Calculated properties

Compound & Space group & Case & experiment & Functional & Remark & Result \\
\hline
GeTi$_{3}$O$_{8}$ & P312 & -4.5% uniaxial strain parallel to [0001] & - & DFT-PBEsol & - & volume 22.8 Å³/atom \\
Pt$_{4}$CuAl$_{10}$ & I4/mmm & +2.4% uniaxial strain parallel to [110] & - & DFT-PBE & - & mean transverse strain -0.881 % \\
K2O & Fm-3m & - & - & DFT-PBEsol & - & mean electron effective mass 0.39 m_e \\
Ga3InSb4 & R3m & - & - & MACE-MPA-0 (machine-learned potential) & without LO-TO splitting & highest zone-center phonon frequency 196 cm-1 \\
Au & Fm-3m & +3% biaxial strain in the (001) plane & unstrained Au (Fm-3m): volume 16.96 Å³/atom (diffraction) & EAM (force field) & - & volume 16.8 Å³/atom \\
HfSn$_{3}$O$_{8}$ & P$\bar{4}$2m & at 6 GPa & - & GW (G0W0 from PBE) & - & theoretical band gap 3.24 eV \\
NbWS$_{4}$ & P$\bar{6}$m2 & - & - & vdW-DF2 & - & volume 20.9 Å³/atom \\
K$_{2}$YAuCl$_{6}$ & Fm$\bar{3}$m & - & - & DFT-PBE & - & formation energy -1.68 eV/atom \\
ordered Hg$_{0.25}$Zn$_{0.75}$S & P3m1 & under biaxial strain of +1.5% in the (0001) plane & - & DFT-PBE & doubtful & mean electronic relative permittivity 6.953; long-wavelength refractive index (mean over directions) 2.637 \\
Sc$_{4}$Cr$_{6}$RuGe$_{6}$ & I4mm & - & - & DFT-PBE & - & formation energy -0.30 eV/atom \\
Fe3Co2Mn & P-3m1 & +1% biaxial strain in the (0001) plane & - & revPBE & - & net magnetic moment 2.15 μB/atom \\
Mo2S3Se & P3m1 & -2% uniaxial strain along [0001] & - & GFN1-xTB (tight binding) & doubtful: it relaxed to a cell whose proportions differ from the given one's by over 8% & hole mass (harmonic mean over directions) 1.083 m_e; energy relative to the unstrained cell 2.018 meV/atom; uniaxial stress, positive in tension -1.852 GPa \\
CoPt$_{3}$GeSi$_{3}$ & Pm & - & - & PET-OMat-S (machine-learned potential) & - & formation energy -0.58 eV/atom \\
ordered Sn$_{0.25}$Si$_{0.25}$Ge$_{0.5}$ & Fmm2 & under biaxial strain of +1% in the (001) plane & - & DFT-PBEsol & - & longest distance from Si to its first shell of neighbours 2.571 Å; strain normal to the (001) plane -0.860 % \\
RbCdClI2 & P4/mmm & at 4 GPa & - & DFT-PBE & doubtful & mean electronic relative permittivity 4.845; long-wavelength refractive index (mean over directions) 2.201 \\
NiAs-type MoN & - & under biaxial strain of +1.5% in the (0001) plane & unstrained MoN (P63mc): volume 10.01 Å³/atom (diffraction) & PET-OMat-S (machine-learned potential) & - & volume 10.3 Å³/atom \\
Sr$_{2}$AlNbO$_{6}$ & P4/mmm & - & - & SevenNet-l3i5 (machine-learned potential) & without LO-TO splitting & highest zone-center phonon frequency 733 cm-1 \\
LaMnGa$_{2}$ & P4/mmm & under biaxial strain of -2.4% in the (001) plane & - & DFT (r2SCAN) & - & net magnetic moment 0.88 μB/atom \\
BiCoO$_{3}$ & P4mm & at 6 GPa & BiCoO3 (tetragonal perovskite, P4mm) at ambient pressure: band gap 1.7 eV (powder, soft X-ray emission and absorption) & DFT (r2SCAN) & - & theoretical band gap 0.26 eV \\
CuAu-ordered Ga$_{0.5}$In$_{0.5}$P & - & at 1.5 GPa & - & DFT-PBE & - & volume 23.0 Å³/atom \\
cubic Laves phase YRh$_{2}$ & - & - & volume 17.49 Å³/atom (diffraction) & DFT-PBE & - & volume 18.0 Å³/atom \\
HfZrN2 & P-6m2 & +2.4% biaxial strain in the (0001) plane, other dimensions held & - & DFT-PBEsol & - & density of states within about 0.2 eV of the Fermi level 0.254 states/eV per atom; energy relative to the unstrained cell 26.25 meV/atom; mean in-plane stress, positive in tension 14.94 GPa \\
M'-DyTaO$_{4}$ & - & -3% uniaxial strain parallel to [010] & unstrained DyTaO4 (P2/c): volume 12.36 Å³/atom (diffraction) & DFT-PBEsol & not the ground state & volume 12.0 Å³/atom \\
SnSrHf2O6 & P4/mmm & at 3 GPa & - & DFT-PBE & without LO-TO splitting & highest zone-center phonon frequency 785 cm-1 \\
TiHfCN & R$\bar{3}$m & -2% uniaxial strain parallel to [11$\bar{2}$0] & - & DFT-PBEsol & - & mean transverse strain 0.445 % \\
hexagonal NiSb & - & - & - & LDA (VWN) & - & density of states within about 0.2 eV of the Fermi level 0.551 states/eV per atom; mean Fermi velocity 5.956 10⁵ m/s \\
CdAl$_{2}$O$_{4}$ & Fd$\bar{3}$m & lattice parameters set to ZnAl$_{2}$O$_{4}$ values & - & WC & - & theoretical smallest direct gap 3.287 eV \\
Na$_{6}$ZnGe$_{2}$ & C2/m & - & - & optB88-vdW & - & density of states within about 0.2 eV of the Fermi level 0.084 states/eV per atom \\
PbFeO3 & Pm-3m & - & PbFeO3 (charge-ordered orthorhombic perovskite superstructure, Cmcm): ordered moment 3.8 μB (for Fe, 2 K, neutron powder diffraction) & PW91 & - & density of states within about 0.2 eV of the Fermi level 0.271 states/eV per atom; spin polarisation near the Fermi level -6.48 %; largest spin moment on one atom 2.844 μB \\
Si$_{4}$C$_{3}$Ge & Pmm2 & - & - & rev-vdW-DF2 & - & density of states within about 0.2 eV of the Fermi level 0.114 states/eV per atom \\
hcp Hf & - & - & - & DFT (r2SCAN) & - & density of states within about 0.2 eV of the Fermi level 0.695 states/eV per atom; mean Fermi velocity 4.386 10⁵ m/s \\
ScYAlN$_{3}$ & P3m1 & - & - & PBE0 & - & theoretical band gap 1.99 eV \\